{"formula": "trigonal SrTlO6I", "sg": "P312, no. 149", "case": "-3% uniaxial strain parallel to [1-100]", "xc": "DD-r²SCANH", "calculated E_gap [eV]": 4.64}
{"formula": "Si2PN3", "sg": "P21", "xc": "HSE06", "calculated E_gap [eV]": 3.13}
{"formula": "monoclinic antimony trisulfide", "sg": "P21/m, no. 11", "xc": "DD-r²SCANH", "calculated E_gap [eV]": 1.58, "expt.": "Sb2S3 (orthorhombic stibnite, Pnma): band gap 1.7 eV (single crystal, optical absorption)"}
{"formula": "rhombohedral GaAl4P4As", "sg": "R3m, no. 160", "xc": "mTASK", "calculated E_gap [eV]": 2.56}
{"formula": "monoclinic Si5S6", "sg": "C2/m, no. 12", "case": "-1.6% uniaxial strain parallel to [100]", "xc": "HSE06", "calculated E_gap [eV]": 0.00}
{"formula": "orthorhombic Pt2GeSn", "sg": "Pmmn, no. 59", "xc": "r2SCAN", "calculated E_gap [eV]": 0.00}
{"formula": "cubic Rb3SbBr6", "sg": "Fm-3m, no. 225", "case": "under 3 GPa pressure", "xc": "r2SCAN", "calculated E_gap [eV]": 3.08}
{"formula": "rocksalt indium nitride", "case": "cell parameters taken from HfN", "xc": "r²SCAN+SOC", "calculated E_gap [eV]": 1.16, "expt.": "unstrained InN (P63mc): band gap 0.7 eV (300 K, direct)"}
{"formula": "cubic RhPtAl2", "sg": "Fm-3m, no. 225", "case": "cell parameters taken from RhNiAl2", "xc": "HSE12s", "calculated E_gap [eV]": 0.00}
{"formula": "Magnéli phase V8O15", "case": "+2.25% uniaxial strain parallel to [010]", "xc": "r2SCAN", "calculated E_gap [eV]": 0.00}
{"formula": "orthorhombic MnFe3Co3", "sg": "Fmm2, no. 42", "case": "-1.2% uniaxial strain parallel to [010]", "xc": "r2SCAN", "calculated E_gap [eV]": 0.00}
{"formula": "monoclinic La4PdO7", "sg": "C2/m, no. 12", "case": "-3% uniaxial strain parallel to [100]", "xc": "EV93", "calculated E_gap [eV]": 0.50}
{"formula": "tetragonal YTaN2O", "sg": "P4mm, no. 99", "case": "under 2.5 GPa pressure", "xc": "PBEsol", "calculated E_gap [eV]": 0.84, "expt.": "YTaN2O (alloy, Pnma) at ambient pressure: band gap 2.1 eV (diffuse reflectance)"}
{"formula": "orthorhombic WVS4", "sg": "Cmm2, no. 35", "case": "cell parameters taken from WMoS4", "xc": "vdW-DF3-opt1", "calculated E_gap [eV]": 0.00}
{"formula": "orthorhombic indium monosulfide", "sg": "Pnnm, no. 58", "case": "under +3.38% shear between [010] and [100]", "xc": "HSE06", "calculated E_gap [eV]": 2.09, "expt.": "unstrained InS (β, orthorhombic, Pnnm): band gap 2.07 eV (indirect)"}
{"formula": "tetragonal Pt8Al", "sg": "I4/mmm, no. 139", "case": "-1% uniaxial strain parallel to [001]", "xc": "vdW-DF-C09", "calculated E_gap [eV]": 0.00}
{"formula": "monoclinic MgZn3Hg2Te6", "sg": "C2, no. 5", "case": "+0.8% isotropic strain within the (001) plane", "xc": "PBEsol", "calculated E_gap [eV]": 0.56}
{"formula": "trigonal NiCo2Pd", "sg": "P3m1, no. 156", "xc": "PBEsol+DMFT", "calculated E_gap [eV]": 0.00}
{"formula": "Nb2AlC MAX phase", "sg": "P63/mmc, no. 194", "case": "+3.6% uniaxial strain parallel to [11-20]", "xc": "PBEsol+DMFT", "calculated E_gap [eV]": 0.00, "expt.": "unstrained Nb2AlC (P63/mmc): band gap 0 eV (a metal, no gap)"}
{"formula": "triclinic Cd2Zn4Se3S3", "sg": "P1, no. 1", "xc": "HSE06", "calculated E_gap [eV]": 2.34}
{"formula": "tetragonal MgScAl6", "sg": "P4/mmm, no. 123", "case": "+1% isotropic strain within the (001) plane", "xc": "HSE06", "calculated E_gap [eV]": 0.00}
{"formula": "InGaO3 II", "case": "under +2.25% shear between [11-20] and [0001]", "xc": "HSE06", "remark": "doubtful: the result may have an error that comes from the set-up or the analysis", "calculated E_gap [eV]": 3.26, "expt.": "unstrained InGaO3 (β-Ga2O3 type, C2/m): band gap 3.3 eV (approximate)"}
{"formula": "delafossite PdCoO2", "sg": "R-3m", "case": "+3% shear strain between [1-100] and [0001]", "xc": "HSE12s", "calculated E_gap [eV]": 0.00, "expt.": "unstrained PdCoO2 (R-3m): band gap 0 eV (a metal, no gap)"}
{"formula": "Ba2SrHf3O9", "sg": "Cmmm", "xc": "PBE0", "calculated E_gap [eV]": 5.95}
{"formula": "orthorhombic LiO2Br", "sg": "Cmcm, no. 63", "xc": "HSE06+D3(BJ)", "calculated E_gap [eV]": 3.37}
{"formula": "tetragonal Pd6AuCu", "sg": "P4/mmm, no. 123", "case": "under uniaxial strain of +2.4% in the [001] direction, other dimensions fixed", "xc": "r2SCAN", "calculated E_gap [eV]": 0.00}
{"formula": "triclinic Sn2Te3", "sg": "P1, no. 1", "xc": "HLE16", "calculated E_gap [eV]": 0.76}
{"formula": "CClN", "sg": "I4mm", "xc": "DSH", "calculated E_gap [eV]": 9.76}
{"formula": "cubic RhBiSe", "sg": "P213, no. 198", "case": "under 3 GPa pressure", "xc": "mBJ", "calculated E_gap [eV]": 0.47}
{"formula": "rhombohedral HgAlSbSe", "sg": "R3m, no. 160", "xc": "vdW-DF-cx", "calculated E_gap [eV]": 0.00}
{"formula": "NaRhS2", "sg": "R-3m", "xc": "DSH", "calculated E_gap [eV]": 2.41}
{"formula": "CrRuFe2", "sg": "P4/mmm", "case": "+2.4% uniaxial strain along [110]", "xc": "PBEsol", "remark": "doubtful", "calculated E_gap [eV]": 0.00}